Pd2Cu13 (P-1), +1.5% biaxial strain in the (001) plane by GAM -> average DOS within approximately ±0.4 eV of the Fermi level 0.308 states/eV per atom
MnN (I4/mmm), +1% biaxial strain in the (001) plane by HSE06 hybrid DFT -> average DOS within approximately ±0.4 eV of the Fermi level 0.203 states/eV per atom, maximum atom-resolved spin moment 3.579 μ_B; vs experiment: unstrained MnN (theta-MnN, tetragonally distorted NaCl type, I4/mmm): ordered moment 3.3 μB (for Mn, 300 K, neutron powder diffraction)
CO2 (carbon dioxide) (Pnma), P = 1 GPa by r2SCAN meta-GGA -> effective mass of electrons 0.75 m₀
rock-salt tin selenide, (111) plane strained biaxially by +1.5% by r2SCAN meta-GGA -> volume 27 Å³ per atom; vs experiment: unstrained SnSe (Fm-3m): volume 27.27 Å³/atom (diffraction)
C2H6O6 (P21/c), P = 1.5 GPa by HSE06+D3 -> volume 8 Å³ per atom; vs experiment: C2H6O6 (P21/c) at ambient pressure: volume 8.73 Å³/atom (100 K, diffraction)
Pd3In7 (Im-3m) by r2SCAN meta-GGA -> a-axis lattice constant 9.515 angstrom, crystal density 8.659 g/cm^3, mean nearest-neighbor separation 2.793 angstrom; vs experiment: a = 9.428 Å (Ru3Sn7 type, grown from In flux, powder XRD)
C4H21NO6 (P21/m), at 1 GPa by TASK -> computed band-gap energy 7.3 eV
CrV2WN4 (Cmmm) by r2SCAN meta-GGA -> E_form -0.8 eV atom⁻¹